Computed values

| Formula | Space group | System | Functional | Result | measured |
|---|---|---|---|---|---|
| Ti₃Pb | P6₃/mmc | (0001) plane strained biaxially by +2.4% | r2SCAN | unit-cell parameter a 6.099 Å; unit-cell edge length c 4.722 Å; density 7.660 g/cm3; mean nearest-neighbor separation 2.925 Å; minimum first-shell coordination distance d_min of Ti 2.905 Å; distance from Ti to its farthest first-shell neighbor 3.168 Å | - |
| GeO2 | C2/c | -0.8% biaxial strain in the (001) plane | PBE | unit-cell parameter a 9.167 Å; lattice parameter b 5.024 Å; unit-cell edge length c 9.280 Å; density 3.544 g/cm3; mean nearest-neighbor separation 1.750 Å; minimum first-shell coordination distance d_min of Ge 1.735 Å | unstrained GeO2 (amorphous, vitreous): density = 3.637 g/cm³ (298 K) |
| Li₂VSe₂ | P-4m2 | P-4m2 ordering, 33% unlike pairs | PBEsol | unit-cell parameter a 4.083 Å; unit-cell edge length c 5.881 Å; density 3.772 g/cm3; mean nearest-neighbor separation 2.511 Å | - |
| GeSiO₄ | C2 | 3 GPa | PBE | unit-cell parameter a 4.792 Å; lattice parameter b 8.859 Å; unit-cell edge length c 8.183 Å; density 3.150 g/cm3; mean nearest-neighbor separation 1.653 Å; minimum first-shell coordination distance d_min of Si 1.611 Å | - |
| Fe14CoNi | Cmmm | - | PBEsol | unit-cell parameter a 5.592 Å; lattice parameter b 7.924 Å; unit-cell edge length c 7.910 Å; density 8.523 g/cm3; mean nearest-neighbor separation 2.416 Å; minimum first-shell coordination distance d_min of Co 2.406 Å | - |
| TiFe | Pm-3m | - | PBE | unit-cell parameter a 2.954 Å; density 6.681 g/cm3; mean nearest-neighbor separation 2.558 Å; minimum first-shell coordination distance d_min of Ti 2.558 Å; distance from Ti to its farthest first-shell neighbor 2.558 Å | a = 2.975 Å (CsCl type), density = 6.5 g/cm³ (298 K, as-cast) |
| rhombohedral LaGaO₃ | R-3c | (0001) plane strained biaxially by -0.75% | PBEsol | unit-cell parameter a 5.485 Å; unit-cell edge length c 13.35 Å; density 7.354 g/cm3; mean nearest-neighbor separation 2.051 Å; minimum first-shell coordination distance d_min of La 2.391 Å; distance from La to its farthest first-shell neighbor 2.391 Å | unstrained LaGaO3 (high-temperature, LaAlO3 type, R-3c): a = 5.579, c = 13.54 Å (high-temperature phase, hexagonal axes); unstrained LaGaO3 (perovskite, Pnma): density = 7.208 g/cm³ (from unit-cell volume) |
| NbWSSe3 | P3m1 | - | PBE+D3(BJ) | unit-cell parameter a 3.309 Å; unit-cell edge length c 12.50 Å; density 7.641 g/cm3; mean nearest-neighbor separation 2.521 Å | - |
| AuCuSn₂ | P-6m2 | uniaxially strained by -3% along [1-100] | PBEsol | unit-cell parameter a 4.155 Å; unit-cell edge length c 10.56 Å; density 10.23 g/cm3; mean nearest-neighbor separation 2.629 Å; minimum first-shell coordination distance d_min of Au 2.628 Å; distance from Au to its farthest first-shell neighbor 2.858 Å | - |
| TiN | - | - | PBE | unit-cell parameter a 4.249 Å; density 5.357 g/cm3; mean nearest-neighbor separation 2.125 Å; minimum first-shell coordination distance d_min of N 2.125 Å; distance from N to its farthest first-shell neighbor 2.125 Å | a = 4.238 Å (NaCl type), density = 5.398 g/cm³ (NaCl type, 298 K, theoretical density from lattice constant) |
| B₄AlSbAs₄ | Cm | - | PBE | unit-cell parameter a 18.73 Å; lattice parameter b 3.577 Å; unit-cell edge length c 5.135 Å; density 4.928 g/cm3; mean nearest-neighbor separation 2.143 Å; β (conventional cell) 105.7 ° | - |
| HfZrTi₂Si₈ | Cm | (001) plane strained biaxially by +1.6% | PBE | unit-cell parameter a 7.348 Å; lattice parameter b 7.363 Å; unit-cell edge length c 7.249 Å; density 5.166 g/cm3; mean nearest-neighbor separation 2.570 Å; minimum first-shell coordination distance d_min of Si 2.430 Å | - |
| InGaO₃ | R-3 | (0001) plane strained biaxially by -0.5% | r2SCAN | unit-cell parameter a 5.212 Å; unit-cell edge length c 14.20 Å; density 6.933 g/cm3; mean nearest-neighbor separation 1.984 Å; minimum first-shell coordination distance d_min of Ga 1.954 Å; distance from Ga to its farthest first-shell neighbor 2.062 Å | - |
| MnP-type NiSi | Pnma | - | PBEsol | unit-cell parameter a 5.081 Å; lattice parameter b 3.376 Å; unit-cell edge length c 5.506 Å; density 6.103 g/cm3; mean nearest-neighbor separation 2.264 Å; minimum first-shell coordination distance d_min of Ni 2.264 Å | a = 5.175, b = 3.332, c = 5.609 Å (diffraction, on the paper's own axes), density = 5.92 g/cm³ |
| Si4CGe3 | Pm | - | PBE | unit-cell parameter a 6.501 Å; lattice parameter b 3.767 Å; unit-cell edge length c 12.36 Å; density 3.755 g/cm3; mean nearest-neighbor separation 2.209 Å; β (conventional cell) 90.45 ° | - |
| ZrTiSi2 | Pmmm | at 4 GPa | r2SCAN | unit-cell parameter a 3.773 Å; lattice parameter b 3.860 Å; unit-cell edge length c 4.318 Å; density 5.156 g/cm3; mean nearest-neighbor separation 2.699 Å; minimum first-shell coordination distance d_min of Ti 2.699 Å | - |
| GeSi3O8 | C2/m | +1.5% biaxial strain in the (100) plane | PBEsol | unit-cell parameter a 8.369 Å; lattice parameter b 5.556 Å; unit-cell edge length c 4.319 Å; density 4.711 g/cm3; mean nearest-neighbor separation 1.795 Å; minimum first-shell coordination distance d_min of Si 1.778 Å | - |
| Ta₂Se₅ | Cmmm | - | PBE | unit-cell parameter a 5.165 Å; lattice parameter b 15.59 Å; unit-cell edge length c 5.007 Å; density 6.233 g/cm3; mean nearest-neighbor separation 2.517 Å; shortest distance between tantalum and a neighbouring atom 2.479 Å | - |
| TaNbC₂ | P4/mmm | (110) plane strained biaxially by +2% | PBEsol | unit-cell parameter a 3.168 Å; unit-cell edge length c 4.523 Å; density 10.90 g/cm3; mean nearest-neighbor separation 2.209 Å; minimum first-shell coordination distance d_min of C 2.209 Å; distance from C to its farthest first-shell neighbor 2.270 Å | - |
| NbMoS2Se2 | P-6m2 | +3% biaxial strain in the (0001) plane | rev-vdW-DF2 | unit-cell parameter a 3.413 Å; unit-cell edge length c 12.32 Å; density 5.490 g/cm3; mean nearest-neighbor separation 2.530 Å; minimum first-shell coordination distance d_min of Nb 2.498 Å; distance from Nb to its farthest first-shell neighbor 2.498 Å | - |
| RuCuAl | I4mm | - | PBE | unit-cell parameter a 3.021 Å; unit-cell edge length c 8.747 Å; density 7.968 g/cm3; mean nearest-neighbor separation 2.560 Å | - |
| HfWO₄ | Pc | (010) plane strained biaxially by +1.6% | PBE | unit-cell parameter a 5.144 Å; lattice parameter b 4.996 Å; unit-cell edge length c 5.417 Å; density 10.41 g/cm3; mean nearest-neighbor separation 2.066 Å; minimum first-shell coordination distance d_min of Hf 2.061 Å | - |
| FeCo₇ | Cmm2 | uniaxially strained by +1% along [010] | PBE | unit-cell parameter a 4.976 Å; lattice parameter b 8.211 Å; unit-cell edge length c 4.306 Å; density 8.841 g/cm3; mean nearest-neighbor separation 2.475 Å; minimum first-shell coordination distance d_min of Co 2.471 Å | - |
| GaAl₄P₅ | Imm2 | uniaxially strained by -1% along [010] | r2SCAN | unit-cell parameter a 3.872 Å; lattice parameter b 19.16 Å; unit-cell edge length c 5.497 Å; density 2.707 g/cm3; mean nearest-neighbor separation 2.362 Å; minimum first-shell coordination distance d_min of Ga 2.361 Å | - |